DFT results

RPBE run on EuF2 (Fm-3m) (remark: without LO-TO splitting) finished: top optical phonon = 250 cm-1
PBEsol run on AuTeI (P21/c) finished: lattice constant a = 7.240 Å, lattice constant b = 7.707 Å, lattice constant c = 7.302 Å, cell angle β = 105.77 degrees; vs experiment: a = 7.313, b = 7.624, c = 7.255 Å (crystal structure determination, on the paper's own axes)
HSE06+D3 run on K3CdB5O10 (P21/c) finished: lattice constant a = 7.474 Å, lattice constant b = 18.750 Å, lattice constant c = 8.309 Å, cell angle β = 120.23 degrees
r2SCANh run on hafnium germanide (Hf3Ge2) (P4/mbm) finished: volume = 18.7 Å³/atom
optB88-vdW run on potassium iodide (KI) (Fm-3m) finished: TO phonon at Γ = 108 cm⁻¹; vs experiment: zone-centre TO phonon 101 cm⁻¹ (cubic)
r2SCANh run on NiO (Fm-3m) finished: TO phonon at Γ = 395 cm⁻¹; vs experiment: zone-centre TO phonon 400 cm⁻¹ (298 K, green NiO, infrared)
vdW-DF3-opt2 run on K2Sn2S5 (C2/c) finished: energy of formation = -0.83 eV/atom
r2SCAN-L run on Cs5P5Se12 (P-4) finished: volume = 34.6 Å³/atom; vs experiment: volume 33.46 Å³/atom (292 K, diffraction)